Computed values

tetragonal SnSi4Ge5 in I-4m2, No. 119, under uniaxial strain of +2% in the [001] direction by PBEsol -> calculated E_g 0.22 eV
SbTe2, sheet by r2SCAN -> calculated E_g 0.00 eV
rhombohedral Li2TaNbO6 in R-3, No. 148, +2% biaxial strain parallel to (0001) by PBE -> calculated E_g 2.81 eV
orthorhombic CsLi2Cl3 in Cmcm, No. 63 by HSE06 -> calculated E_g 6.91 eV
monoclinic Pd2Ni2AuIn5 in Pm, No. 6, -2% biaxial strain parallel to (001) by PBEsol -> calculated E_g 0.00 eV
trigonal GeSi7C8 in P3m1, No. 156 by GFN1-xTB (tight binding) -> calculated E_g 2.38 eV
trigonal Al8N5P3 in P3m1, No. 156 by PBE -> calculated E_g 0.00 eV
orthorhombic Ge2N2O in Cmc21, No. 36, +0.5% biaxial strain parallel to (001) by PW91 -> calculated E_g 2.36 eV
Mg4HfN4 in P-43m by PBEsol -> calculated E_g 2.24 eV
tetragonal Sr2Cu3O4I2 in I4/mmm, No. 139 by r2SCAN -> calculated E_g 0.00 eV
rhombohedral TiZrO4 in R-3m, No. 166 by LAK -> calculated E_g 2.28 eV [experiment: TiZrO4 (alloy, Pbcn): band gap 3.65 eV (diffuse reflectance at room temperature)]
Ga3Al2As2Sb3 in Imm2 by PBE+D3 -> calculated E_g 0.19 eV
simple cubic Bi in Pm-3m, No. 221 by PBE+rVV10L -> calculated E_g 0.00 eV [experiment: Bi (phase not stated): band gap 0.8 eV (monolayer, planar honeycomb bonded to SiC(0001), topologically nontrivial gap)]
Mg2LaNi9 in R-3m, +1% biaxial strain in the (0001) plane by r2SCAN+rVV10 -> calculated E_g 0.00 eV
monoclinic Pd2TeSe3 in P21, No. 4, +1.6% biaxial strain parallel to (010) by PBEsol -> calculated E_g 0.00 eV
Si2GeSn in P-4m2, -0.75% biaxial strain in the (001) plane by LDA (remark: doubtful: the gap is so narrow that the bands may be crossed or inverted) -> calculated E_g 0.10 eV
SnS2, atomically thin sheet by GLLB-SC -> calculated E_g 2.82 eV
CoAg3 in P-6m2, -2% biaxial strain in the (0001) plane by PBE -> calculated E_g 0.00 eV
rhombohedral Mg6ZnO7 in R-3m, No. 166 by WC -> calculated E_g 3.35 eV
monoclinic Cu2InAlO4 in P2/m, No. 10 by HSE06+D3(BJ) -> calculated E_g 2.52 eV
HfSe2 in Pa-3 by PBE+D3(BJ) (remark: doubtful: the gap is so narrow that the bands may be crossed or inverted) -> calculated E_g 0.02 eV [experiment: HfSe2 (1T octahedral layered, P-3m1): band gap 1.13 eV]
tetragonal HfGeSi4N8 in I-4, No. 82 by PBE0@PBE -> calculated E_g 4.46 eV
orthorhombic Pb2BiTaO6 in Amm2, No. 38 by HSE06@PBE -> calculated E_g 2.42 eV
trigonal WMo3SSe7 in P3m1, No. 156 by GFN1-xTB (tight binding) (remark: doubtful: it relaxed to a cell whose proportions differ from the given one's by over 8%) -> calculated E_g 0.68 eV
tetragonal Ba6ZrSnO2 in P4/mmm, No. 123, uniaxial ε_[001] = +3%, ε_⊥ = 0 by LDA -> calculated E_g 0.00 eV
Zr3Se4S2, atomically thin sheet by HSE06@PBE -> calculated E_g 1.46 eV
TiGeO4 in Cmmm, +2% biaxial strain in the (100) plane by B3LYP -> calculated E_g 2.90 eV
matlockite-type BaFCl, +2.4% biaxial strain parallel to (001) by HSE06@PBE -> calculated E_g 6.97 eV
InS in Pnnm by GW (G0W0@PBE) -> calculated E_g 2.30 eV [experiment: band gap 2.11 eV (orthorhombic, single crystal, 10 K, optical absorption)]
monoclinic As2S3 in C2/m, No. 12, fixed As2Se3 cell by PBE+D3(BJ) -> calculated E_g 0.63 eV [experiment: unstrained As2S3 (amorphous, glass): optical gap 2.39 eV (approximate)]
GeSiN2O in Cc by HSE06@PBE -> calculated E_g 5.49 eV
TiNiSi in F-43m, -0.8% uniaxial strain along [111] by PBEsol -> calculated E_g 0.74 eV